Calculated properties

In the lab, undoped La4O4Se3 (Amm2) shows a band gap of 1.89 eV (diffuse reflectance). A neutral lanthanum-site vacancy (VLa) (site 1 of 3) in La$_4$O$_4$Se$_3$ (Amm2) (33 atoms per supercell) was studied in DFT-LDA, where its calculated widest gap in the density of states around E$_F$ equals 1.054 eV and its calculated HOMO-LUMO energy gap ΔE$_{HL}$ equals 0.000 eV. Measurements on Si0.5Ge0.5 (alloy, amorphous) find an optical gap of 1.43 eV (film, hydrogenated a-Si,Ge:H, about 50 at.% Ge, magnetron sputtered, Tauc plot). ordered Si$_{0.5}$Ge$_{0.5}$ (Pmma) was studied in PW91, where its calculated widest gap in the density of states around E$_F$ equals 0.342 eV and its calculated HOMO-LUMO energy gap ΔE$_{HL}$ equals 0.342 eV. A neutral magnesium-site vacancy (VMg) in CdMg$_2$O$_3$ (I$\bar{4}$m2) (30 atoms per supercell) was studied in GGA-PBE, where its calculated widest gap in the density of states around E$_F$ equals 1.450 eV and its calculated HOMO-LUMO energy gap ΔE$_{HL}$ equals 0.000 eV. Within PBE0, orthorhombic InO$_4$V is found to have a calculated widest gap in the density of states around E$_F$ of 5.239 eV and a calculated HOMO-LUMO energy gap ΔE$_{HL}$ of 5.239 eV. A neutral S-on-Se antisite (site 7 of 7) in W3MoSSe7 (P3m1) (36-atom cell) was studied in rev-vdW-DF2, where its calculated widest gap in the density of states around E$_F$ equals 0.740 eV and its calculated HOMO-LUMO energy gap ΔE$_{HL}$ equals 0.740 eV. As measured, GaN (F-43m) has a band gap of 3.28 eV (zinc blende, direct). zinc-blende GaN was studied in WC, where its calculated widest gap in the density of states around E$_F$ equals 1.559 eV and its calculated HOMO-LUMO energy gap ΔE$_{HL}$ equals 1.559 eV. A neutral selenium-site vacancy (VSe) in ordered ZnS$_{0.75}$Se$_{0.25}$ (P3m1) (32 atoms per supercell) was studied in HSE06@PBE, where its calculated widest gap in the density of states around E$_F$ equals 1.974 eV and its calculated HOMO-LUMO energy gap ΔE$_{HL}$ equals 1.974 eV. ordered GaTe$_{0.25}$Se$_{0.5}$S$_{0.25}$ (P3m1) was studied in PBE+D3(BJ), where its calculated widest gap in the density of states around E$_F$ equals 0.578 eV and its calculated HOMO-LUMO energy gap ΔE$_{HL}$ equals 0.578 eV. Measurements on undoped Sr2NiWO6 (I4/m) find a band gap of 3.3 eV (powder, UV-vis diffuse reflectance). Within GGA-PBE, Cl substituting for O (6-fold site) in Sr2NiWO6 (I4/m) (1 in 18) (remark: doubtful) is found to have a calculated widest gap in the density of states around E$_F$ of 0.830 eV and a calculated HOMO-LUMO energy gap ΔE$_{HL}$ of 0.000 eV. Within HSE03, ordered Sn$_{0.5}$Ge$_{2.5}$N$_4$ (Pm) is found to have a calculated widest gap in the density of states around E$_F$ of 2.773 eV and a calculated HOMO-LUMO energy gap ΔE$_{HL}$ of 2.773 eV. Within GGA-PBEsol, a neutral O interstitial in Si2N2O (Cmc21) (30-atom cell) is found to have a calculated widest gap in the density of states around E$_F$ of 4.437 eV and a calculated HOMO-LUMO energy gap ΔE$_{HL}$ of 4.437 eV. A neutral silver-site vacancy (VAg) (site 1 of 2) in Ag$_4$CdO$_4$Sr (C2) (30 atoms per supercell) was studied in HSE06+D3(BJ), where its calculated widest gap in the density of states around E$_F$ equals 1.251 eV, its calculated HOMO-LUMO energy gap ΔE$_{HL}$ equals 0.429 eV, its cell spin magnetic moment equals 0.999 μ_B and its largest local magnetic moment (spin contribution) equals 0.224 μ_B.